{"compound": "Li2Au2SeS", "space_group": "Amm2", "system": "1 + 1 superlattice", "method": "DFT (PBEsol)", "V/N [Å^3/atom]": 23.4}
{"compound": "BaPtSnGe2", "space_group": "I4mm", "method": "PET-MAD-S 1.6 (machine-learned potential)", "K0 [GPa]": 73}
{"compound": "LaAgO2", "space_group": "P2/c", "method": "HSE06 hybrid DFT", "crystallographic density Dx [g/cm3]": 6.327, "mean nearest-neighbour distance [angstrom]": 2.246, "length of lattice vector a [angstrom]": 3.817, "lattice parameter b [angstrom]": 8.597, "cell parameter along the c axis [angstrom]": 5.790, "interaxial angle β in the conventional cell [deg]": 129.6}
{"compound": "PtMn4", "space_group": "I4/m", "method": "r2SCAN meta-GGA", "remark": "not the ground state; doubtful", "refractive index n (λ = 589 nm)": 3.800, "refractive index n (λ = 193 nm)": 1.146}
{"compound": "Hf2Ti2In2AlGa", "space_group": "Pmm2", "system": "1 + 1 superlattice", "method": "r²SCAN+SOC", "electronic density of states near the Fermi level (within about 0.4 eV) [states/eV per atom]": 0.665}
{"compound": "scheelite-type barium molybdate(VI)", "space_group": "I41/a", "measured": "band gap = 4.43 eV (Urbach fit of absorption edge)", "method": "HSE06 hybrid DFT", "theoretical band gap [eV]": 5.71}
{"compound": "PdPtSi", "space_group": "P63mc", "method": "DFT (PBEsol)", "electronic density of states near the Fermi level (within about 0.4 eV) [states/eV per atom]": 0.302}
{"compound": "La4PTeSe2", "space_group": "P2/m", "method": "DFT (PBEsol)", "formation enthalpy [eV atom⁻¹]": -1.82}
{"compound": "ordered PbSn2S2Te0.5Se0.5", "space_group": "Cm", "system": "m/n superlattice, m = 2, n = 2", "method": "HSE06 hybrid DFT", "theoretical band gap [eV]": 1.41}
{"compound": "V2Pd", "space_group": "P4/nmm", "method": "r2SCAN meta-GGA", "electronic density of states near the Fermi level (within about 0.4 eV) [states/eV per atom]": 0.893}
{"compound": "La2C2N4BrCl", "space_group": "P-1", "system": "2 + 2 superlattice", "method": "DFT (PBEsol)", "remark": "doubtful", "hole conductivity effective mass (directional harmonic mean) [m0]": 4.128}
{"compound": "ordered InBr0.5Cl0.5", "space_group": "Pmmn", "system": "m/n superlattice, m = 2, n = 2", "method": "PET-OMat-S (machine-learned potential)", "formation enthalpy [eV atom⁻¹]": -0.87}
{"compound": "Ni2BC", "space_group": "C2/m", "system": "m/n superlattice, m = 2, n = 2", "method": "DFT (PBEsol)", "electronic density of states near the Fermi level (within about 0.4 eV) [states/eV per atom]": 0.453, "modulus of rigidity (Hill average) [GPa]": 80.12, "modulus of elasticity (Hill average) [GPa]": 216.6, "Poisson's ratio (Voigt–Reuss–Hill average)": 0.352, "longitudinal sound velocity vl (polycrystalline) [km/s]": 6.933, "polycrystalline transverse sound velocity [km/s]": 3.315}
{"compound": "CoCuAuNi2", "space_group": "P4mm", "system": "m/n superlattice, m = 1, n = 1", "method": "HSE06 hybrid DFT", "theoretical band gap [eV]": 0.00}
{"compound": "ordered Hf0.5Zr0.5S0.5Se1.5", "space_group": "Pm", "method": "r²SCAN+D3(BJ)", "remark": "doubtful", "electron band mass [m0]": 0.55}
{"compound": "Ni3Pt", "space_group": "I4/mmm", "method": "DFT-LDA", "electronic density of states near the Fermi level (within about 0.4 eV) [states/eV per atom]": 1.538, "near-EF spin polarization [%]": -40.59, "highest spin moment of any atom [μ_B]": 0.634, "MCA energy (positive for easy-axis anisotropy) [meV/atom]": 0.198, "magnetocrystalline anisotropy constant K (K > 0 for an easy axis) [MJ/m³]": 2.809, "orbital magnetic moment μL of the most magnetic species [μ_B]": 0.024}